Simulation summary

crystal; symmetry; case; method; remark; top zone-centre optical mode [cm^-1]; expt.
CsBiF4; P4/mmm; -; SevenNet-l3i5 (machine-learned potential); without LO-TO splitting; 366; -
AsTe3; Pmmm; on the lattice of SbTe3; DFT-PBEsol; without LO-TO splitting; 148; -
VFeCoZn; F-43m, cubic; -; DFT-r2SCAN; without LO-TO splitting; 287; -
BSe; Fmm2; -; SevenNet-0+D3(BJ) (machine-learned potential); "doubtful: it relaxed to a cell whose proportions differ from the given one's by over 8%; without LO-TO splitting"; 909; -
MgIn2Se4; I-42m; -; DFT-r2SCAN; without LO-TO splitting; 282; -
RuRhZnSn; F-43m, cubic; -; DFT-HSE06; "doubtful: differences from other cells or methods may come from unequal k-meshes, smearings or other settings; without LO-TO splitting"; 211; -
K2LiIrCl6; I4/m, tetragonal; -; DFT-r2SCAN; without LO-TO splitting; 331; -
Hf2CSn MAX phase; -; +6.75% shear deformation between [1-100] and [0001]; PET-OMat-S (machine-learned potential); without LO-TO splitting; 608; -
Bi4O7; P-1, triclinic; (001) biaxial strain, ε = -2%; DFT-r2SCAN; without LO-TO splitting; 656; -
Hf2Ni; I4/mcm, tetragonal; -; DFT-r2SCAN; without LO-TO splitting; 212; -
CsNaLi4AsP; Pmm2, orthorhombic; -; DFT-PBEsol; without LO-TO splitting; 459; -
wurtzite indium(III) nitride; P63mc, hexagonal; -; DFT-PBEsol; without LO-TO splitting; 562; InN (F-43m): highest zone-centre phonon 457 cm⁻¹ (film, Raman scattering)
Be3ZnSeTe3; R3m, rhombohedral; -; DFT-PBEsol; without LO-TO splitting; 533; -
Ga5Sc3N8; P3m1, trigonal; -; PET-OMAD-S (machine-learned potential); without LO-TO splitting; 686; -
Zr2Zn3Ga; Pmm2; -; DFT-PBEsol; without LO-TO splitting; 263; -
NbAu5; Cmmm, orthorhombic; -1.6% [001] uniaxial strain; DFT-PBEsol; without LO-TO splitting; 172; -
Pd2PtSn; P4/mmm, tetragonal; -; MACE-MPA-0 (machine-learned potential); without LO-TO splitting; 183; -
hexagonal mercury(II) oxide; -; -; r²SCAN+D3(BJ); without LO-TO splitting; 575; -
Cd3HgSeTe3; R3m; -; DFT-PBEsol; without LO-TO splitting; 166; -
LaScNi2Sn2; P-3m1; -; DFT-PBEsol; without LO-TO splitting; 230; -
SrCa2SnO; P4/mmm, tetragonal; -; DFT (LDA); without LO-TO splitting; 346; -
KNaLiVSe4; I-4, tetragonal; -; r²SCAN+D3(BJ); without LO-TO splitting; 372; -
L21 TiFe2Si; -; -; DFT-PBEsol; without LO-TO splitting; 350; -
Al4NPAs2; P-42m; -; DFT-PBEsol; without LO-TO splitting; 501; -
TiTa2W3; Cmm2; -; EAM (force field); without LO-TO splitting; 253; -
LiGeSb; P63mc, hexagonal; -; DFT-PBEsol; without LO-TO splitting; 297; -
Bi2AsN; P4/mmm, tetragonal; with the lattice vectors of Y2AsN; DFT-r2SCAN; without LO-TO splitting; 176; -
NiAs-type MgTe; P63/mmc; +3% biaxial strain in the (11-20) plane, other dimensions held; AM05; without LO-TO splitting; 284; -
V2MoCr; Fm-3m, cubic; -; PET-OMAD-S (machine-learned potential); without LO-TO splitting; 312; -
YAlWO6; P312, trigonal; -; DFT-PBEsol; without LO-TO splitting; 810; -
RbLiHfF6; P312; -; DFT-PBEsol; without LO-TO splitting; 578; -
vanadium diphosphide; C2/m, monoclinic; -; DFT-PBEsol; without LO-TO splitting; 460; -